r2SCANh predicts that Ag3AuIn2(SO4)6 (#12) has a formation enthalpy of -1.26 eV/atom.
r²SCAN gives AgInSiSe4 (#82) a mass density of 4.87 g/cc, an energy above the convex hull of competing phases of 6 meV atom⁻¹ and a crystal binding energy relative to isolated atoms of 3.39 eV/atom.
r2SCAN+rVV10 predicts that Cu11Mg4Sn4SbTe20 (#121) has a net magnetization of 0.00 μB per atom.
band alignment (HSE06, as a correction to r2SCAN+rVV10) predicts that the (100) surface of Al2AsP (Pna21) (against: water) has a HER driving force of conduction-band electrons at pH 7 from HSE06 of 0.63 eV, a depth of the valence band edge below the water oxidation level at pH 7 with the HSE06 hybrid functional of 0.66 eV and a HSE06 limiting driving force for water splitting at pH 7 on the most stable surface of 0.63 eV.
Experiment gives Al5C3N (alloy, P63/mmc) a band gap of 2.2 eV. HSE gives Al5C3N (#194) a calculated band gap E_g of 2.31 eV.
r2SCAN+rVV10 predicts that Pb3SnTe4 (#123) has a mass density of 7.73 g/cc, an energy above the convex hull of competing phases of 5 meV atom⁻¹ and a crystal binding energy relative to isolated atoms of 3.28 eV/atom.
r²SCAN gives PaPt5Al (#123) a shear modulus of 58 GPa and a tensile modulus of 158 GPa.
r²SCAN gives Ni3Ga2Sn (#187) a mass density of 8.03 g/cc, an energy above the convex hull of competing phases of 11 meV atom⁻¹, a crystal binding energy relative to isolated atoms of 4.14 eV/atom and a total DOS at the Fermi energy of 0.48 per eV per atom.
r²SCAN gives Nb14O17 (Cmmm) a mass density of 6.48 g/cc, an energy above the convex hull of competing phases of 42 meV atom⁻¹, a crystal binding energy relative to isolated atoms of 6.82 eV/atom and a total DOS at the Fermi energy of 0.26 per eV per atom.
r²SCAN predicts that Sr9Sn3O2 (#164) has a shear modulus of 32 GPa and a tensile modulus of 76 GPa.
G0W0 from r2SCAN (with r2SCAN's spin-orbit coupling added) predicts that ZnAl6As4Se4 (#121) has a calculated E_g^dir (G0W0+SOC) of 2.91 eV and a calculated E_g,dir − E_g (G0W0+SOC) of 0.00 eV.
r2SCAN+U+rVV10 gives MnPtI4 (#132) (remark: the magnetic order is undecided) a net magnetization of 0.00 μB per atom.
r²SCAN gives Ho5Th3Os2Al2 (#216) (remark: 4f levels left out) a calculated band gap E_g of 0.00 eV.
HSE predicts that RbCu2PaS4 (Cmcm) has a calculated smallest direct gap of 2.08 eV.
r²SCAN predicts that the (001) surface of Ti5Si5Se4S (#85) has an electron work function of 5.12 eV.
r²SCAN gives Ru4Pt3 (#62) a mass density of 16.45 g/cc, an energy above the convex hull of competing phases of 39 meV atom⁻¹, a crystal binding energy relative to isolated atoms of 6.03 eV/atom and a total DOS at the Fermi energy of 0.95 per eV per atom.
r2SCAN, harmonic gives HfZn (#221) a r2SCAN wavenumber of the lowest Γ-point optical phonon (negative when imaginary) of 168 1/cm, a max. phonon frequency at q = 0 (r2SCAN, without NAC) of 168 1/cm, a lowest r2SCAN phonon frequency at zone-boundary points q = G/2 (negative if imaginary) of 67 1/cm, a r2SCAN imaginary soft-mode frequency (most negative value, 0 if none) of 0 1/cm, a highest r2SCAN phonon frequency of 218 1/cm and a ⟨ω_ph⟩ (r2SCAN) of 134 1/cm.
r²SCAN predicts that the (10-11) surface of Ag4Ru4O13 (#166) has a surface formation energy of 0.96 J/m².
r²SCAN predicts that Ni14RuZn5N4 (#83) has a V/N of 10.6 Å3/atom.
r2SCAN+U+rVV10 predicts that NaNiCoO4 (C2/m) has a bulk modulus K of 84 GPa.
GGA-PBEsol gives La2Ce2TiN5 (#71) a bulk modulus K of 136 GPa.
r²SCAN predicts that the (100) surface of ScCoSb (#216) has an electron work function of 3.59 eV.
r2SCAN+rVV10 gives V2ZnAl2C (#194) a calculated band gap E_g of 0.00 eV.
r²SCAN predicts that Pt2In3 (#164) has a bulk modulus K of 128 GPa.